Simulation summary

Crystal	Symmetry	Case	Theory	Remark	Valence band maximum below the vacuum level [eV]	measured
ordered InSe0.5S0.5	No. 156	2D sheet, 2 layers	HSE06@PBE	-	6.17	-
YSc5N6(100) surface	No. 12	14.6 Å film	DFT (PBE)	-	3.35	-
SnGeSb4Te8	C2/m	sheet, 2 layers	HSE06@PBE	-	4.65	-
Bi3SbTe6	No. 8	2D sheet, 3 layers	PBE+D3(BJ)	doubtful	4.87	-
titania(B)	-	(110) face, 10.6 Å film	hybrid DFT (HSE06)	-	8.33	TiO2 (P42/mnm): ionisation energy 8 eV ((110) face)
zinc(II) selenide (ZnSe)	-	(110) face, 8.0 Å film	HSE06@PBE	-	6.38	ionisation energy 6.82 eV ((110) face)
aluminium arsenide (AlAs)	-	(110) face, 10.0 Å film	DFT (r2SCAN)	-	5.62	AlAs (F-43m): ionisation energy 6 eV
ordered In0.5Ga0.5N(11-20) surface	No. 156	10.1 Å film	DFT (PBEsol)	-	5.44	-
cadmium(II) chloride (CdCl2)	-	substitutional S impurity at the Cl site (SCl) in a sheet, 1 in 24	DFT (PBEsol)	doubtful	7.39	-
InGaS3(10-10) surface	No. 155	5.5 Å film	HSE06@PBE	-	7.12	-
Cd5MgS5Se(10-10) surface	No. 157	12.4 Å film	HSE06@PBE	-	6.74	-
ordered PtSe1.5Te0.5	-	2D sheet	DFT (PBEsol)	doubtful	5.46	-
ordered CdS0.5Se0.5(11-20) surface	No. 166	4.0 Å film	PW91	-	5.28	-
Bi3Sb3Se4Te5	-	neutral Se on the Te site (SeTe) (site 5 of 5) in a sheet, 30-atom cell	DFT (PBE)	doubtful	5.21	-
Ga3PAs2	Imm2	(010) surface, 5.9 Å film	HSE06@PBE	-	5.59	-
layered hexagonal AlN	P63/mmc	(10-10) surface, 8.6 Å film	DFT (PBE)	-	4.77	AlN (P63mc): ionisation energy 9.5 eV (air-exposed epitaxial film, unchanged after sputter and anneal, synchrotron ARUPS)